First-principles data

At the PBE level, TiSi2O6 [C222] (P2 chemical order, 33% hetero-pairs) shows a ρ_calc of 2.310 g/cc, a mean nearest-neighbor separation of 1.676 Å, a lattice parameter a of 5.303 Å, a unit cell dimension b of 9.156 Å and a lattice parameter c of 11.85 Å.
According to PBE, a two-dimensional crystal of Ta3Se2S4 has a work function φ of 5.70 eV.
At the HSE06 level, a two-dimensional crystal of Ga2TeSe (uniaxial ε = +4.5% along the shortest lattice translation) (remark: doubtful) shows an EA of 4.35 eV.
At the PBEsol level, Li2Y [Fd-3m] shows a D(E) averaged from about 0.2 eV below to about 0.2 eV above E_F of 0.904 states/eV per atom.
According to PBE, rhombohedral perovskite potassium metaniobate ([11-20] axis strained by +1%, remaining dimensions unchanged) (remark: without LO-TO splitting) has a highest Γ-point phonon frequency of 588 cm^-1. Measurements on unstrained KNbO3 (R3m) find a highest zone-centre phonon of 600 cm⁻¹ (A1(TO) frequency).
At the PBE level, TlGa2As3 [I-4m2] (with the lattice vectors of TlGa2P3) shows a theoretical E_gap of 0.00 eV.
According to PBEsol, ZnSe (zinc monoselenide) (+3.6% isotropic strain within the (001) plane) (remark: doubtful) has an ε(0) of 11.0. As measured, unstrained ZnSe (F-43m) has a static permittivity of 8.66.
According to PBEsol, KAuMnS2 [I-4m2] (remark: not the ground state) has an elastic stiffness coefficient c11 of 78.99 GPa, an elastic stiffness coefficient c12 of 25.88 GPa, an elastic stiffness coefficient c13 of 20.51 GPa, an elastic stiffness coefficient c33 of 51.56 GPa, an elastic stiffness coefficient c44 of -3.92 GPa and a maximum local spin moment of 4.140 Bohr magnetons.
According to PBE, In2GaAs3 [I-4m2] has a lattice parameter a of 4.271 Å, a lattice parameter c of 18.17 Å, a ρ_calc of 5.251 g/cc and a mean nearest-neighbor separation of 2.597 Å.
According to MACE-MPA-0 (machine-learned potential), YNbO4 (yttrium orthoniobate) [P-4m2] has a mean atomic volume of 11.8 A^3/atom. As measured, YNbO4 (C2/c) has a volume of 12.22 Å³/atom (diffraction).
According to PBE, VNF [Cmmm] (with the lattice vectors of NbNF) has a D(E) averaged from about 0.2 eV below to about 0.2 eV above E_F of 0.455 states/eV per atom, a spin polarization P close to the Fermi level of 100 % and a maximum local spin moment of 1.631 Bohr magnetons.
At the LDA level, TiOCl (titanium(III) oxide chloride) [Pmmn] (-1.5% isotropic strain within the (001) plane) (remark: doubtful) shows an energy relative to the unstrained structure of 4.664 meV atom⁻¹.
At the PBEsol level, AlGaPAs [Pmc21] (at a pressure of 1.5 GPa) shows a lowest zone-center optical phonon frequency (negative if imaginary) of 65.92 cm^-1.
At the PBE level, InNbO4 (indium orthoniobate) [Pban] shows a ρ_calc of 6.306 g/cc, a mean nearest-neighbor separation of 1.947 Å, a lattice parameter a of 5.102 Å, a unit cell dimension b of 5.523 Å, a lattice parameter c of 5.079 Å and a mean distance d_avg of the 4 nearest atoms from the In site of 2.155 Å.
According to HSEsol, Be3CdO4 [Amm2] (with the lattice vectors of Be3CuO4) has a theoretical min. direct gap of 4.010 eV.
According to PBEsol, In2Al2PBi3 [Pmm2] has a lattice parameter a of 4.472 Å, a unit cell dimension b of 8.916 Å, a lattice parameter c of 6.289 Å, a ρ_calc of 6.236 g/cc, a mean nearest-neighbor separation of 2.620 Å and a minimum first-shell coordination distance d_min of Bi of 2.735 Å.